Q: What does HSE06@PBE give for InAlP2 in P-4m2?
A: The calculated minimum direct band gap is 2.336 eV.
Measurements on Al0.5In0.5P (alloy, F-43m) find a smallest direct gap of 2.61 eV (film, 6e+17 carriers per cm³, p-type cladding layer in laser structure, photoreflectance).

Q: What does HSE06@PBE give for WMo3S5Se3 in Cm?
A: The calculated minimum direct band gap is 1.832 eV.

Q: What does hybrid DFT (HSE06) give for ZnIn6GeN8 in P3m1 (+2.25% shear strain between [1-100] and [0001])?
A: The calculated minimum direct band gap is 0.570 eV.

Q: What does hybrid DFT (HSE06) give for silver sulphide in Cmcm (-1.5% biaxial strain in the (001) plane, other dimensions held)?
A: The calculated minimum direct band gap is 2.164 eV.
When unstrained Ag2S (monoclinic phase I (distorted anti-PbCl2 type), P21/c) is measured, the band gap is 0.9 eV (synchrotron IR transmission).

Q: What does HSE06@PBE give for Ga2Al2P3As in Cm?
A: The calculated minimum direct band gap is 1.987 eV.

Q: What does HSE06@PBE give for GeSi2N4 in P21/m (+1% biaxial strain in the (001) plane)?
A: The calculated minimum direct band gap is 5.525 eV.

Task: estimate the DFT (PBEsol) result for tetragonal germania (+1% uniaxial strain along [100]).
Answer: calculated minimum direct band gap 1.550 eV
As measured, unstrained GeO2 (rutile, P42/mnm) has an optical gap of 5.35 eV (direct-allowed transition).

Task: estimate the DFT (LDA) result for germanium nitride in I-43d.
Answer: calculated minimum direct band gap 2.075 eV